DFT results

| crystal | symmetry | case | functional | remark | result | measured |
|---|---|---|---|---|---|---|
| Mo2RuPtSi2 | Pmc21 | 1 + 1 superlattice | r²SCAN+SOC | doubtful: it includes the strain energy of another functional's geometry | formation enthalpy -0.5 eV atom⁻¹ | - |
| TiS | P6₃/mmc | - | DFT-r2SCAN | - | density of states N(E) averaged over approximately E_F ± 0.4 eV 0.605 states/eV per atom | - |
| Ca₄NiCo₃ | Pmm2 | - | DFT-PBEsol | - | formation enthalpy 0.1 eV atom⁻¹ | - |
| YSeS | Pmmm | 1 + 1 superlattice | r²SCAN-L | - | onset energy of strong light absorption (abs. coeff. 10/μm) 2.997 eV; reflectance (589 nm) 25.83 %; real refractive index (589 nm) 3.057; Im(ñ) at 589 nm 0.166; real refractive index (193 nm) 1.915; Im(ñ) at 193 nm 1.970 | - |
| Ag8InSbBi2 | P-4m2 | 1 + 1 superlattice | r²SCAN+D3(BJ)-ATM | - | average volume per atom 21 A^3/atom | - |
| CuInSeS | Pmm2 | 3 + 3 superlattice | DFT-PBEsol | - | arithmetic mean of the Voigt and Reuss shear moduli 24.18 GPa; Young's modulus E in the Hill approximation 64.97 GPa; Poisson's ratio (Hill) 0.343; aggregate compressional wave velocity V_P 4.344 km/s; S-wave velocity of the polycrystalline material 2.122 km/s; Debye temperature from elastic wave velocities 251.8 K | - |
| AlGaS₂Te | Pmm2 | 2 + 2 superlattice | DFT-PBEsol | - | average volume per atom 25 A^3/atom | - |
| FeCo4 | I4/m | - | BLYP | - | net spin moment 1.8 μB/atom | Fe0.2Co0.8 (alloy): saturation moment per atom 1.95 μB |
| Ag₄SiGeS₂Te₄ | Cm | 1 + 1 superlattice | SCAN | doubtful: it includes the strain energy of another functional's geometry | formation enthalpy -0.1 eV atom⁻¹ | - |
| LaCmBr6 | P-6 | - | MVS | - | largest on-site spin moment 6.585 μ_B | - |
| Rb₂Pb₂AsBi | P3m1 | - | DFT-PBEsol | - | average volume per atom 38 A^3/atom | - |
| Ga₂TeS | P6₃mc | - | HSE06+D3 | - | average volume per atom 26 A^3/atom | - |
| VPd2 | Immm | - | vdW-DF3-opt2 | - | average volume per atom 14 A^3/atom | volume 14.18 Å³/atom (diffraction) |
| LaYIr₂Zn | Pmmm | 1 + 1 superlattice | DFT (LDA) | - | density of states N(E) averaged over approximately E_F ± 0.4 eV 0.599 states/eV per atom | - |
| Co4Ag2AlSn | P4/mmm | 1 + 1 superlattice | PBEsol+SOC | - | density of states N(E) averaged over approximately E_F ± 0.4 eV 0.990 states/eV per atom; largest on-site spin moment 0.990 μ_B; maximum absolute m_orb over all atomic sites 0.063 μ_B | - |
| Al₂Se₃ | Imm2 | - | PET-MAD-S 1.6 (machine-learned potential) | - | average volume per atom 25 A^3/atom | Al2Se3 (Cc): volume 24.63 Å³/atom (diffraction) |
| VCr₂ | Fd3̄m | - | DFT (LDA) | - | density of states N(E) averaged over approximately E_F ± 0.4 eV 1.229 states/eV per atom | - |
| chalcopyrite CdSiAs2 | I-42d | - | DFT-r2SCAN | - | formation enthalpy -0.2 eV atom⁻¹ | formation enthalpy -74.5 kJ/mol |
| K₆OSe₂ | P3̄m1 | - | DFT (LDA) | - | orientationally averaged effective hole mass (harmonic average) 1.073 m_0; median optical excitation energy 5.084 eV | - |
| Mo₂Fe₃Co₂Ni₃ | Pc | 2 + 2 superlattice | MACE-MPA-0 (machine-learned potential) | - | K_0 179 GPa | - |
| Fr₂ZnCdAs₂ | P6̄m2 | 2 + 2 superlattice | DFT-r2SCAN | - | volumetric mass density 6.244 g cm⁻³; mean nearest-neighbour (NN) spacing 3.021 angstrom; cell parameter a 4.441 angstrom; unit-cell edge length c 24.09 angstrom; average distance from Zn to its 3 nearest neighbors 2.564 angstrom; average distance from Cd to its 3 nearest neighbors 2.564 angstrom | - |
| Nb2NiPt | Pmm2 | 1 + 1 superlattice | DFT-r2SCAN | - | average volume per atom 15 A^3/atom | - |
| Hf₃Te₂Se | R32 | - | PET-MAD-S 1.6 (machine-learned potential) | - | average volume per atom 22 A^3/atom | - |
| Pd₅Pt₅Ru₂ | Pmmm | 1 + 1 superlattice | DFT-r2SCAN | - | average distance from Pd to its 12 nearest neighbors 2.763 angstrom | - |
| tetragonal PbO | - | - | HSE12s | - | calculated band gap E_g 1.9 eV | band gap 1.9 eV (litharge (α, tetragonal)) |
| Rb₂SrCaP₂ | P4̄m2 | - | PET-OMat-S (machine-learned potential) | - | average volume per atom 36 A^3/atom | - |
| Ru₂Co₂Cu₂AlGa | P4mm | 1 + 1 superlattice | DFT-HSE06 | - | net spin moment 0.7 μB/atom | - |
| KNaCu₂Te₂ | P3̄m1 | - | DFT-HSE06 | - | effective mass of electrons 0.15 m_0 | - |
| NdCo2In | Pmma | - | GAM | - | net spin moment 1.6 μB/atom | - |
| TiAuGeSi | P4/nmm | - | WC | - | density of states N(E) averaged over approximately E_F ± 0.4 eV 0.514 states/eV per atom | - |
| Fe₄CoIr₇ | Cmmm | - | HSEsol | not the ground state | density of states N(E) averaged over approximately E_F ± 0.4 eV 0.594 states/eV per atom; spin polarization near the Fermi level -4.89 %; largest on-site spin moment 3.377 μ_B | - |
| Hf₂Ti₂In | Pmmm | 1 + 1 superlattice | DFT-PBEsol | - | formation enthalpy -0.1 eV atom⁻¹ | - |